We ran PBEsol on hexagonal CrGe<sub>3</sub>Sm (#194) and found that its volume is 17.8 Å³ per atom.

When GaAlSb2 (C2/m) is calculated with r²SCAN, the formation energy is 0.08 eV per atom.

We ran PBE on hexagonal N<sub>5</sub>V<sub>2</sub>W<sub>3</sub> (#187) and found that its lattice constant a is 2.830 Å, its lattice constant c is 14.02 Å, its density is 12.36 g/cm³ and its mean distance to the nearest neighbour is 2.139 Å.

When C40 tantalum disilicide ([1-100] axis strained uniaxially by -1.5%) is calculated with PBEsol, the density of states within about 0.2 eV of the Fermi level is 0.375 states/eV per atom, the energy relative to the unstrained cell is 3.907 meV/atom and the uniaxial stress, positive in tension is -5.779 GPa.

When rhombohedral BiGaGeTe<sub>4</sub> (#160) is calculated with rev-vdW-DF2, the formation energy is -0.15 eV per atom.

We ran PBE on Ba3Fe4Ge16 (I4/mmm) and found that its formation energy is -0.18 eV per atom.

We ran PBE on HfZrNb2O8 (C2/m) and found that its mean distance from the Nb site to its 6 nearest neighbours is 2.072 Å.

When a 2D sheet of BiSbSeTe<sub>2</sub> (biaxial strain ε<sub>∥</sub> = +4%) is calculated with PBE (remark: without LO-TO splitting), the highest zone-center phonon frequency is 156 cm⁻¹.

When a sheet of SnGeBi4Se8 (+1.2% biaxial strain in its plane) is calculated with PBEsol (remark: doubtful: the k-mesh, or the interpolation on it, may be too coarse), the work function is 5.59 eV.

When rhombohedral F<sub>3</sub>O<sub>4</sub>PSn<sub>3</sub> (#146) ([1-100] axis strained uniaxially by +1.6%) is calculated with HSE06@PBE, the theoretical smallest direct gap is 5.016 eV. Experimentally, F3O4PSn3 (R3) has an optical gap of 4.31 eV (at room temperature, by diffuse reflectance, on a powder).

When trigonal Al<sub>5</sub>N<sub>6</sub>Y (#164) is calculated with GW (G₀W₀@PBE), the theoretical smallest direct gap is 2.125 eV.

When orthorhombic CoSiV (#62) (under biaxial strain of +0.5% in the (001) plane) is calculated with PET-OMAD-S (machine-learned potential), the energy relative to the unstrained cell is 0.689 meV/atom and the mean in-plane stress, positive in tension is 1.885 GPa.